Simulation summary

[HSE06 hybrid DFT] orthorhombic ordered Ge0.125Si0.875 (Amm2), on the lattice of SnSi7: calculated E_g = 1.17 eV
[SCAN] cubic ordered AlAs0.75P0.25 (P-43m): V/N = 22.2 Å^3/atom
[r2SCAN meta-GGA] rhombohedral YTiAl2O6 (R3): V/N = 10.3 Å^3/atom
[DFT (PBEsol)] cubic PtSi (Pm-3m): V/N = 14.1 Å^3/atom [lab value: PtSi (Pnma): volume 14.95 Å³/atom (diffraction)]
[MACE-MPA-0 (machine-learned potential)] trigonal InB2PAs2 (P3m1): lowest optical phonon frequency at Γ (imaginary shown as negative) = 56.49 cm^-1
[DFT-LDA] InGaAl2P4 (Pm), +6.75% shear strain between [001] and [100]: calculated minimum direct energy gap = 1.264 eV
[DFT (PBEsol)] Ga3AlAs3Sb (Cm), +3.6% shear strain between [010] and [100]: mean NN distance = 2.470 Å, smallest first-neighbour distance of arsenic = 2.433 Å, longest As bond length in the first coordination shell = 2.497 Å
[HSE06@PBE] trigonal Ca2NH (P-3m1), on the lattice of Ca2NF: calculated E_g = 2.87 eV
[r2SCAN meta-GGA] alpha-quartz SiO2, -2.4% biaxial strain in the (0001) plane: electron effective mass m* = 0.49 m0 [lab value: SiO2 (amorphous): electron mass 0.5 m_e (film, tunnelling effective mass, thermally grown thin oxide, Fowler-Nordheim tunnelling)]
[HSE06@PBE] anti-Ruddlesden-Popper Sr4P2O: calculated minimum direct energy gap = 2.123 eV
[DFT (PBEsol)] tetragonal Ru4NiSi10 (I4/m), on the lattice of Co4NiSi10: D(E) averaged from about 0.4 eV below to about 0.4 eV above E_F = 0.200 states/eV per atom
[HSE06@PBE] monoclinic HfS2 (P21/c): calculated E_g = 1.71 eV [lab value: HfS2 (P-3m1): band gap 1.9 eV]
[PBEsol+SOC] tetragonal RhPt (P4/mmm), +1.6% biaxial strain in the (110) plane, other dimensions held: D(E) averaged from about 0.2 eV below to about 0.2 eV above E_F = 1.654 states/eV per atom
[r2SCAN meta-GGA] L12 AgAu3 (Pm-3m), +0.5% biaxial strain in the (001) plane: V/N = 17.5 Å^3/atom
[r2SCAN meta-GGA] rorisite (CaFCl) (P4/nmm), +1.2% biaxial strain in the (100) plane: V/N = 17.4 Å^3/atom [lab value: unstrained CaFCl (P4/nmm): volume 17.23 Å³/atom (diffraction)]
[rSCAN] Cu3NbS2O2 (Cmm2): calculated minimum direct energy gap = 1.850 eV
[DFT (PBEsol)] orthorhombic CaHgAsI (Pmm2): density = 4.768 g/cm3, mean NN distance = 2.738 Å, unit-cell edge length a = 4.679 Å, unit-cell parameter b = 5.117 Å, c = 6.437 Å, average distance from the Hg site to its 2 nearest neighbors = 2.528 Å
[DFT (PBE)] orthorhombic Mn2NiZnAl4 (Pmmm): calculated E_g = 0.00 eV
[DFT (PBE)] TaWO4 (Cmmm): unit-cell edge length a = 7.057 Å, unit-cell parameter b = 7.095 Å, c = 2.786 Å, density = 10.21 g/cm3, mean NN distance = 2.007 Å
[r2SCAN meta-GGA] nitratine (NaNO3) (R-3c), at 6 GPa: V/N = 10.6 Å^3/atom [lab value: NaNO3 (R-3c) at ambient pressure: volume 12.28 Å³/atom (diffraction)]
[PBE+U] Na2Mn2Ag3O6 (P-31m): maximum site-projected spin moment = 3.860 Bohr magnetons
[r²SCAN+rVV10] tetragonal BaPbSn2O6 (P4/mmm): ΔH_f = -2.09 eV per atom
[DFT (PBE)] orthorhombic TiZrGe (Cmcm): ΔH_f = -0.63 eV per atom
[DFT (PBEsol)] hexagonal KCo2Hg9 (P6/mmm): total magnetic moment per atom = 0.21 Bohr magnetons per atom
[DFT (PBEsol)] Al3As2Sb (I-4m2): lowest optical phonon frequency at Γ (imaginary shown as negative) = 67.60 cm^-1
[HSE06 hybrid DFT] tetragonal ordered GaP0.5As0.5 (P-4m2), on the lattice of In2PAs: calculated minimum direct energy gap = 0.225 eV [lab value: GaP0.5As0.5 (alloy, F-43m): smallest direct gap 2.04 eV (polycrystal, 1e+17 carriers per cm³, 300 K, electroreflectance)]
[DFT (PBE)] CaMg2Sb2 (P-3m1), -1.2% uniaxial strain along [1-100]: lowest optical phonon frequency at Γ (imaginary shown as negative) = 75.25 cm^-1, ε_∞ (isotropic average) = 10.66, orientationally averaged refractive index in the long-wavelength limit = 3.265
[r2SCAN meta-GGA] SnSiO4 (Fmmm): V/N = 22.8 Å^3/atom
[DFT (PBEsol)] orthorhombic ordered Mg0.25Zn0.75O (Amm2), -2.4% uniaxial strain along [010]: lowest optical phonon frequency at Γ (imaginary shown as negative) = 79.19 cm^-1
[HSE06@PBE] PbO2, two-dimensional structure: E_vac − E_VBM = 9.33 eV
[r2SCAN meta-GGA] orthorhombic ZnIn2Se4 (Aem2): V/N = 27.5 Å^3/atom [lab value: ZnIn2Se4 (I-4): volume 26.60 Å³/atom (diffraction)]
[r²SCAN+D3(BJ)] orthorhombic SrHgPBr (Pmm2): m_h* (harmonic average over directions) = 0.949 m0